First-principles data

Nb2N (P-3m1) by GGA-PBE => volume 13.8 Å³ per atom
CaIrS2O (Cmcm), at p = 2.5 GPa by GGA-PBE => volume 16.1 Å³ per atom
Y2Sc3N5 (R-3m), under biaxial strain of +1% in the (0001) plane by LDA => volume 12.3 Å³ per atom
Ba3SrTaNbO9 (P3m1) by GGA-PBEsol => volume 15.5 Å³ per atom
Fe2ZrSi2 (I4/mmm), under biaxial strain of +2.4% in the (001) plane by MACE-MPA-0 (machine-learned potential) => volume 14.2 Å³ per atom
ZrTiN2 (R-3m), +2% biaxial strain in the (0001) plane by CHGNet 0.3.0 (machine-learned potential) => volume 11.1 Å³ per atom
Pb2HfTiO6 (P4mm) by SevenNet-0 (machine-learned potential) => volume 13.9 Å³ per atom
Ti2Ru4RhAl3 (P4mm), under biaxial strain of -1.5% in the (110) plane by GGA-PBEsol => volume 13.3 Å³ per atom
HfRuTi2O8 (P2) by GGA-PBE => volume 12.4 Å³ per atom
SnWS4 (P-6m2) by r2SCAN+rVV10 => volume 20.1 Å³ per atom
Y2Pd2SiTe (R3m) by PET-OMat-S (machine-learned potential) => volume 22.9 Å³ per atom
cubic double perovskite Sr2MnMoO6 by PET-OMat-S (machine-learned potential) => volume 13.3 Å³ per atom [measured: Sr2MnMoO6 (P21/c): volume 12.81 Å³/atom (diffraction)]
ordered Sn0.25Ge0.125Si0.625 (Cm), uniaxial [100] strain of +2% by MACE-MPA-0 (machine-learned potential) => volume 24.4 Å³ per atom
NaLiGa2Te4 (P-42c) by GGA-PBEsol => volume 31.3 Å³ per atom
Ba2ZnWO6 (Fm-3m), +1.2% uniaxial strain along [110] by WC => volume 13.4 Å³ per atom [measured: unstrained Ba2ZnWO6 (Fm-3m): volume 13.37 Å³/atom (diffraction)]
ordered Sn0.5Ge0.5O2 (P321), at p = 0.5 GPa by GGA-PBEsol => volume 20.1 Å³ per atom
SnSiGe2 (P-4m2), +2% biaxial strain in the (001) plane by RPBE => volume 27.2 Å³ per atom
InGa5P6 (Cm) by PET-OMat-S (machine-learned potential) => volume 21.8 Å³ per atom
hexagonal LiZnSb (P63mc), at p = 3 GPa by r²SCAN => volume 19.2 Å³ per atom
CuGaS2 (P3m1), -1.5% biaxial strain in the (0001) plane by GGA-PBE => volume 19.3 Å³ per atom [measured: unstrained CuGaS2 (I-42d): volume 18.72 Å³/atom (diffraction)]
TiO2(B) by MACE-MPA-0+D3(BJ) (machine-learned potential) => volume 12.1 Å³ per atom [measured: TiO2 (P42/mnm): volume 10.41 Å³/atom (diffraction)]
Fe13Mn3 (P4/mmm), under biaxial strain of -0.75% in the (001) plane by MACE-MPA-0 (machine-learned potential) => volume 11.4 Å³ per atom
HfSSe (R3m), +2% uniaxial strain along [1-100] by PET-MAD-S 1.6 (machine-learned potential) => volume 24.7 Å³ per atom
orthorhombic perovskite BaTiO3, uniaxial [010] strain of +2% by MACE-MPA-0 (machine-learned potential) => volume 13.7 Å³ per atom [measured: unstrained BaTiO3 (Amm2): volume 12.87 Å³/atom (diffraction)]
MgCdZn2S4 (P3m1), under biaxial strain of -0.75% in the (0001) plane by GGA-PBEsol => volume 21.1 Å³ per atom
CuCrAsBr (R3m) by GGA-PBE => volume 20.6 Å³ per atom
IrSi (P63mc) by GGA-PBEsol => volume 18.7 Å³ per atom [measured: IrSi (Pnma): volume 13.99 Å³/atom (diffraction)]
YScGaN3 (P3m1) by r²SCAN => volume 11.8 Å³ per atom
Ge5STe4 (I4/mmm) by vdW-DF-C09 => volume 25.4 Å³ per atom
In3Ga2Sb3As2 (Imm2) by PET-OMat-S (machine-learned potential) => volume 31.1 Å³ per atom
CoNi4Si10 (C2/m), -1% biaxial strain in the (001) plane by GGA-PBEsol => volume 12.7 Å³ per atom
cubic LaTiO3 by GGA-PBE => volume 12.4 Å³ per atom [measured: volume 12.05 Å³/atom (diffraction)]